Computed values

Formula & Symmetry & System & Theory & Volume per atom [Å³/atom] & observed \\
\hline
O5 Ta1 V1 & Pnma & - & r2SCAN & 16.4 & volume 16.19 Å³/atom (diffraction) \\
Pt1 S4 Se2 Ta2 & C2/m & - & r2SCAN+rVV10 & 20.4 & - \\
La$_{2}$Sn$_{0.2}$Zr$_{1.8}$O$_{7}$ & Fd$\bar{3}$m & disordered solid solution & r2SCAN & 14.3 & - \\
Nb2 O6 V1 & P4$_{2}$/mnm & - & r2SCAN+U & 11.6 & - \\
Pb1 S2 Tl2 & P$\bar{3}$m1 & - & r2SCAN+rVV10 & 28.6 & - \\
Al2 In1 P3 & Cc & - & r2SCAN & 22.1 & - \\
C$_{8}$H$_{6}$Br$_{2}$Cu$_{2}$N$_{4}$ & P2$_{1}$/c & - & r2SCAN+rVV10 & 12.3 & volume 12.88 Å³/atom (296 K, diffraction) \\
ZrTe2 & P63mc & - & r2SCAN+rVV10 & 31.6 & - \\
Ac3Si2S8I & C2/c & - & r2SCAN+rVV10 & 26.4 & - \\
Ba3 Fe2 O9 Pt1 & C2/m & - & r2SCAN & 12.7 & - \\
CuAlTe0.75S1.25 & I-42d & random alloy & r2SCAN+rVV10 & 21.2 & - \\
Fe$_{0.25}$Co$_{0.75}$Sn$_{2}$ & I4/mcm & disordered solid solution & r2SCAN & 18.5 & - \\